Calculated properties

| Formula | Symmetry | expt. | Functional | Remark | Result |
|---|---|---|---|---|---|
| Zn2PuNdSb2O2 | P4mm, No. 99 | - | HSE | 4f levels left out | theoretical direct band gap 0.74 eV |
| LiSbO2 | P21/c, No. 14 | - | HSE | - | theoretical direct band gap 4.34 eV; theoretical E_gap with SO coupling 4.16 eV; theoretical minimum vertical band gap in the presence of SOC 4.33 eV |
| C8H16N4S2 | P-1, No. 2 | - | HSE | - | theoretical direct band gap 2.57 eV; theoretical E_gap with SO coupling 2.57 eV |
| AgYP2S6 | P-31c, No. 163 | - | r²SCAN+rVV10 | - | theoretical direct band gap 2.48 eV |
| C18H16N2S3 | C2/c, No. 15 | - | r²SCAN+rVV10 | - | theoretical direct band gap 3.47 eV |
| cadmium sulphide (CdS) | R3m, No. 160 | CdS (P63mc): band gap = 2.42 eV; CdS (wurtzite, P63mc): band gap = 2.42 eV (at Γ) | HSE | - | theoretical direct band gap 2.20 eV; theoretical E_gap with SO coupling 2.19 eV |
| NpMnCd2O6 | R-3, No. 148 | - | HSE | - | theoretical direct band gap 2.07 eV |
| Cd2BaCs2S4 | C2/m, No. 12 | - | HSE | - | theoretical direct band gap 2.87 eV; theoretical E_gap with SO coupling 2.83 eV |
| schafarzikite-type MgSb2O4 | - | - | HSE | - | theoretical direct band gap 3.42 eV; theoretical E_gap with SO coupling 3.40 eV; theoretical minimum vertical band gap in the presence of SOC 3.40 eV |
| AcLa2K3Te6 | C2/m, No. 12 | - | r²SCAN+rVV10 | - | theoretical direct band gap 2.28 eV; theoretical E_gap with SO coupling 1.73 eV |
| NiMgFrF6 | Imma, No. 74 | - | HSE | - | theoretical direct band gap 3.12 eV; theoretical E_gap with SO coupling 3.12 eV |
| Cs2Co2PdSe4 | Fmmm | - | r²SCAN+rVV10 | - | theoretical direct band gap 0.82 eV |